[GW (G₀W₀@PBE)] cubic perovskite STO: theoretical lowest direct band-gap energy E_dir = 3.627 eV; vs expt.: smallest direct gap 3.75 eV (perovskite, ellipsometry)
[PBE0@PBE] monoclinic AlB4N3As2 (space group Cm): theoretical lowest direct band-gap energy E_dir = 2.639 eV
[PBE0] In2PAs (space group Pmn21): theoretical lowest direct band-gap energy E_dir = 1.610 eV
[HSE06@PBE] rock-salt SrS (space group Fm-3m): theoretical lowest direct band-gap energy E_dir = 3.996 eV; vs expt.: smallest direct gap 4.83 eV (NaCl type, single crystal, 2 K, direct gap at X point)
[SCAN] NaScO2 (space group I41/amd), at 4.5 GPa: theoretical lowest direct band-gap energy E_dir = 4.092 eV
[PBE0] orthorhombic ZnCd2Te3 (space group Imm2), uniaxial strain ε = -0.75% along [001]: theoretical lowest direct band-gap energy E_dir = 2.367 eV
[TASK] trigonal Sc3C2Br (space group P-3m1), at the lattice parameters of Sc3C2Cl: theoretical lowest direct band-gap energy E_dir = 1.119 eV
[DFT-HSE06] cubic BTO (space group Pm-3m), at the lattice parameters of SrTiO3: theoretical lowest direct band-gap energy E_dir = 3.307 eV; vs expt.: unstrained BaTiO3 (Pm-3m): band gap 3.41 eV (thermal gap from high-temperature equilibrium conductivity (above 600 C), conductivity minimum vs PO2)
[DFT-HSE06] monoclinic indium monosulfide (space group C2/m): theoretical lowest direct band-gap energy E_dir = 2.143 eV; vs expt.: InS (orthorhombic, Pnnm): smallest direct gap 2.58 eV (single crystal, 10 K, optical absorption)
[DFT-HSE06] ScInSTe2, isolated sheet: theoretical lowest direct band-gap energy E_dir = 1.804 eV
[GW (G₀W₀@PBE)] tetragonal SnSrLi2S4 (space group I-42m), +2.4% strain along [100], no Poisson relaxation: theoretical lowest direct band-gap energy E_dir = 3.961 eV; vs expt.: unstrained SnSrLi2S4 (I-42m): band gap 3.1 eV (powder, optical absorption edge)
[HSE06@PBE] tetragonal ZnNaAs (space group P4/nmm), +0.75% (001) biaxial strain: theoretical lowest direct band-gap energy E_dir = 1.261 eV
[WC] frohbergite (iron ditelluride) (remark: doubtful: the gap is so narrow that the bands may be crossed or inverted): theoretical lowest direct band-gap energy E_dir = 0.603 eV
[DFT (LDA)] triclinic InScGeSiO7 (space group P1): theoretical lowest direct band-gap energy E_dir = 3.345 eV
[PW91+U] monoclinic zirconium dioxide: theoretical lowest direct band-gap energy E_dir = 3.680 eV; vs expt.: smallest direct gap 5.3 eV (monoclinic, electron energy loss spectroscopy)
[r2SCAN0] triclinic Al2InSb3 (space group P1), uniaxial strain ε = +1.5% along [001]: theoretical lowest direct band-gap energy E_dir = 2.367 eV